DFT results

[PBE0] Mn₃Hg₂O₈ (C2/m): calculated VBM–CBM gap = 3.40 eV
[GW (G₀W₀@PBE)] Zr₃HfO₈ (P4̄m2), (001) in-plane biaxial strain of -2.4%: calculated VBM–CBM gap = 5.85 eV
[DFT-PBEsol] SnGe₃Se₃Te (P4/mmm): calculated VBM–CBM gap = 0.00 eV
[DFT-PBE] NiCu₂Co (Cmmm): calculated VBM–CBM gap = 0.00 eV
[HSE06@PBE] Ge4SSe3 (Pm), -0.8% biaxial strain in the (001) plane: calculated VBM–CBM gap = 1.18 eV [experimental value: GeS0.25Se0.75 (alloy, Pnma): band gap = 1.27 eV (nanostructure, diffuse reflectance)]
[HSE03] MgO (magnesium oxide): calculated VBM–CBM gap = 6.25 eV [experimental value: band gap = 7.8 eV (direct)]
[DFT-PBE] Zn₂MgO₃ (P6₃mc), cell parameters taken from CdZn₂O₃: calculated VBM–CBM gap = 1.04 eV [experimental value: Zn2MgO3 (alloy, P63mc): band gap = 3.99 eV (film, optical transmission)]
[GW (G₀W₀@PBE)] sinoite (disilicon dinitride oxide): calculated VBM–CBM gap = 7.09 eV
[DFT (r2SCAN)] WRbO₃ (Pm3̄m): calculated VBM–CBM gap = 0.00 eV
[MS2] TaScBa₂O₆ (Amm2): calculated VBM–CBM gap = 1.68 eV [experimental value: TaScBa2O6 (Fm-3m): band gap = 4.66 eV (powder, diffuse reflectance)]
[HSE06@PBE] GaIn₃TeSe₃ (P3m1), under 1 GPa pressure: calculated VBM–CBM gap = 0.73 eV
[HSEsol] RuTiSr₂O₆ (I4/m): calculated VBM–CBM gap = 0.00 eV
[DFT (r2SCAN)] ScTaO₄ (scandium tantalate) (P4̄m2): calculated VBM–CBM gap = 3.00 eV
[WC] cubic barium titanate (Pm3̄m): calculated VBM–CBM gap = 1.80 eV [experimental value: band gap = 3.41 eV (thermal gap from high-temperature equilibrium conductivity (above 600 C), conductivity minimum vs PO2)]
[vdW-DF-cx] Ga₃NSe₃ (P6̄2m), under 3 GPa pressure: calculated VBM–CBM gap = 0.33 eV
[PBE+D3(BJ)] CsAgO (I4/mmm): calculated VBM–CBM gap = 1.52 eV